Within r2SCAN, CdHgSe2 [P4/mmm] is found to have a volume of 23.3 Å³ per atom. Within PET-OMat-S (machine-learned potential), W2RuNi [#25] (+1% uniaxial strain along [001]) is found to have a volume of 14.3 Å³ per atom. Within r2SCAN, InAl4SbAs4 [#160] (-0.5% biaxial strain in the (11-20) plane) is found to have a volume of 25.0 Å³ per atom. Within MS-B86bl, Sc2CuAgSe4 [#8] is found to have a volume of 22.6 Å³ per atom. Cs6Au4BrCl [#139] was studied in PBEsol, where its volume equals 36.2 Å³ per atom. Within PET-MAD-S 1.6 (machine-learned potential), SrAgPdGe2 [#119] is found to have a volume of 20.4 Å³ per atom. Within HSE06+D3(BJ), TeOS [#11] is found to have a volume of 17.6 Å³ per atom. Hg2ZnSeTe2 [#8] was studied in PET-OMat-S (machine-learned potential), where its volume equals 32.2 Å³ per atom. Within MACE-MPA-0 (machine-learned potential), Ca2Zn4S5Se [P3m1] is found to have a volume of 24.3 Å³ per atom. Within PBEsol, Ti2Pt2Ni2InAl [#115] (at 6 GPa) is found to have a volume of 14.0 Å³ per atom. TiZr2S2Se4 [#12] (+0.75% biaxial strain in the (010) plane) was studied in r2SCAN+D3(BJ), where its volume equals 23.7 Å³ per atom. chalcopyrite cadmium tin diarsenide was studied in HISS, where its volume equals 27.8 Å³ per atom. In the lab, P2O3 (P21/m) shows a volume of 16.60 Å³/atom (diffraction). P2O3 [R3m] was studied in HSE06+D3, where its volume equals 17.1 Å³ per atom. When Cd2Nb2O7 (Fd-3m) is measured, the volume is 12.67 Å³/atom (diffraction). cadmium niobate [#227] was studied in PET-OMAD-S+D3(BJ) (machine-learned potential), where its volume equals 12.5 Å³ per atom. Within r2SCAN, MnGa4 [#229] (+2% biaxial strain in the (111) plane) is found to have a volume of 17.9 Å³ per atom. TiNb2MoN4 [#25] was studied in rVV10, where its volume equals 10.6 Å³ per atom. Mg2CdZnO4 [#8] (+0.5% biaxial strain in the (001) plane) was studied in r2SCAN, where its volume equals 12.9 Å³ per atom. Mg2Zn3Se2Te3 [#160] was studied in HSE06, where its volume equals 28.2 Å³ per atom. Within PBEsol, MgLaAuZn [#44] is found to have a volume of 21.7 Å³ per atom. Within r2SCAN, Nb2W2CN3 [#156] is found to have a volume of 10.6 Å³ per atom. Heusler TaRu2Al [Fm-3m] was studied in r2SCAN, where its volume equals 14.6 Å³ per atom. Within PBEsol, Ti2Ni2GeSi [#160] is found to have a volume of 14.3 Å³ per atom. Mg2SnZn2O5 [#160] was studied in BEEF-vdW, where its volume equals 13.7 Å³ per atom. HfOHI [#166] was studied in HSE06+D3(BJ), where its volume equals 14.9 Å³ per atom. Within SOGGA, Pd2Te [#194] is found to have a volume of 18.7 Å³ per atom. diyttrium triselenide [#70] was studied in r2SCAN, where its volume equals 29.1 Å³ per atom. ordered InAs0.5Sb0.5 [#160] was studied in HSE06, where its volume equals 31.7 Å³ per atom. Within OFR2, YRhTe [#216] is found to have a volume of 22.4 Å³ per atom. Cd2Mg2SeTe3 [#25] was studied in PBEsol, where its volume equals 32.0 Å³ per atom. As measured, unstrained MnPd (P4/mmm) has a volume of 14.84 Å³/atom (diffraction). L10 MnPd (-0.5% biaxial strain in the (001) plane) was studied in r2SCAN, where its volume equals 14.8 Å³ per atom. PtPdSe4 [#14] (+1.5% biaxial strain in the (001) plane) was studied in optB88-vdW, where its volume equals 23.0 Å³ per atom. WMoIrCu [#47] was studied in r2SCAN+rVV10, where its volume equals 14.2 Å³ per atom.